Formula; Symmetry; measured; Functional; ΔEf [eV atom⁻¹]
tetragonal calcium tungstate; I4₁/a; formation enthalpy -1645 kJ/mol (298 K, Barin's thermochemical tables); SCAN; -2.9
monoclinic TiSi₂O₆; C2/c; -; DFT-r2SCAN; -3.1
Fe3Co4Si; Im-3m; -; DFT-r2SCAN; -0.3
rhombohedral Zr₃Re₅Be; R3̄; -; DFT-r2SCAN; -0.4
trigonal Hf₃Ge₂B₄; P3̄m1; -; DFT-r2SCAN; -0.7
orthorhombic Ti₂GeSi₃; Amm2; -; DFT-r2SCAN; -0.5
monoclinic Sc₃SbTe₃; P2/m; -; r²SCAN+rVV10; -1.3
cubic Ta₆Ni₁₆Ge₇C; Fm3̄m; -; DFT-r2SCAN; -0.4
tetragonal LuAgOTe; P4/nmm; -; DFT-r2SCAN; -1.9
ZnMoSi2N4Cl2; Pc; -; DFT-HSE06; -1.1
rhombohedral Rh₁₅Ir(BO₃)₁₆; R3̄; -; B3LYP; -1.9
tetragonal Pt₃Sn₅; I4/m; -; DFT-r2SCAN; -0.3
4H-tin disulfide; P6₃mc; SnS2 (P-3m1): formation enthalpy -154 kJ/mol (298 K); HSE06+D3; -0.5
MoTc2Be; Fm-3m; -; DFT-r2SCAN; 0.0
trigonal Th₅Be₄Ga₂Si₅; P3m1; -; DFT-r2SCAN; -0.6
tetragonal holmium oxychloride; P4/nmm; formation enthalpy -239.2 kcal/mol (298 K); r²SCAN+rVV10; -3.6
orthorhombic LuGa₂; Imma; -; DFT-r2SCAN; -0.6
monoclinic YCuMg₂W₄O₁₆; P2/c; -; DFT-HSE06; -2.4
Hf3SnO8; Cmmm; -; DFT-r2SCAN; -3.3
La6FeTe8; I-4; -; r²SCAN+rVV10; -1.7
tetragonal NaSr₂Co₈Be₆Si₂; P4/mmm; -; DFT-r2SCAN; -0.2
Ge2SiO6; Ibam; -; DFT-r2SCAN; -2.1
monoclinic Cs₃Bi₂Ta₃O₁₂; C2/m; -; r²SCAN+rVV10; -2.4
monoclinic Zr₆GeTa₂O₁₈; C2/c; -; DFT-r2SCAN; -3.4
orthorhombic Li₂AgSb; Cmcm; -; r²SCANh; -0.5
hexagonal Sr₃Hf₄Zn₁₀; P6̄m2; -; r²SCAN+rVV10; -0.3
tetragonal Ba₂Sr₄Y₃W₆N₁₈; I4/mmm; -; DFT-r2SCAN; -1.2
CsHf10Te4; P4/mmm; -; r²SCAN+rVV10; -0.5
tetragonal SrPd₄O₅; I4/m; -; DFT-PBEsol; -0.6
LuNbO4; I41/amd; -; DFT-r2SCAN; -3.3
orthorhombic MgCoAlO₄; Imma; -; DFT-r2SCAN; -2.5
rhombohedral LaBiAl₂O₆; R3; -; HSEsol; -2.9